## AgCu4CoSn2 [Pmm2], +2% biaxial strain in the (010) plane
r2SCAN meta-GGA results
V/N: 15.2 A^3/atom

## CsMg3ZnPAs2 [Pmm2]
r2SCAN meta-GGA results
V/N: 25.3 A^3/atom

## Li8Cu [I4/mmm], -2% biaxial strain in the (100) plane
r2SCAN meta-GGA results
remark: doubtful
V/N: 17.4 A^3/atom

## molybdenum diphosphide [C2/m]
vdW-DF-cx results
V/N: 14.6 A^3/atom

## Co2NiPd [P4/nmm]
DFT (PBEsol) results
V/N: 11.5 A^3/atom

## Mo6Ni7 [R-3m]
r2SCAN meta-GGA results
V/N: 12.6 A^3/atom

## O3-NaCoO2 [R-3m]
DFT (PBEsol) results
V/N: 9.3 A^3/atom

## CdFeC2O6 [R-3], without spin polarization
r2SCAN+rVV10 results
V/N: 9.7 A^3/atom

## CrV3P4 [Pm]
r2SCAN meta-GGA results
V/N: 13.0 A^3/atom

## SrO2 [I4/mmm], +2% uniaxial strain along [100]
HSE06 hybrid DFT results
V/N: 14.1 A^3/atom
observed: unstrained SrO2 (I4/mmm): volume 13.76 Å³/atom (diffraction)

## CSi5 [P3m1]
r2SCAN meta-GGA results
V/N: 16.7 A^3/atom

## CuAuSn [I4/mmm], +1% biaxial strain in the (001) plane
r2SCAN+SOC results
V/N: 18.1 A^3/atom

## CoPtSe4 [C2/m]
rVV10 results
V/N: 20.2 A^3/atom

## NbRuSi [P-62m]
PET-MAD-S 1.6 (machine-learned potential) results
V/N: 14.6 A^3/atom

## lead hexafluorozirconate [Cmme]
r2SCAN meta-GGA results
V/N: 14.1 A^3/atom

## scheelite-type samarium arsenate, -0.8% isotropic strain within the (001) plane
HSE12 results
V/N: 12.1 A^3/atom

## L12 Fe3Pt [Pm-3m], -0.5% isotropic strain within the (111) plane
r2SCAN meta-GGA results
V/N: 13.1 A^3/atom
observed: unstrained Fe3Pt (Pm-3m): volume 12.97 Å³/atom (diffraction)

## dicobalt boride [I4/mcm]
HSE12s results
remark: doubtful: it relaxed to a cell whose proportions differ from the given one's by over 8%
V/N: 9.6 A^3/atom
observed: volume 8.85 Å³/atom (diffraction)

## Ba3IrO6 [C2/m], -2.4% biaxial strain in the (010) plane
MACE-MPA-0 (machine-learned potential) results
V/N: 17.1 A^3/atom

## EuPtAl2 [R-3m]
r2SCAN meta-GGA results
V/N: 21.7 A^3/atom

## RbZn2I5 [C2]
PET-MAD-S 1.6 (machine-learned potential) results
V/N: 41.2 A^3/atom

## Ta6HfRu [I4/mmm]
PET-MAD-S 1.6 (machine-learned potential) results
V/N: 17.7 A^3/atom

## Fe2MnPt [Fm-3m]
HSE06 hybrid DFT results
V/N: 14.1 A^3/atom

## Ti2Zr2O [P4/mmm], +0.8% biaxial strain in the (110) plane
MACE-MPA-0 (machine-learned potential) results
V/N: 16.9 A^3/atom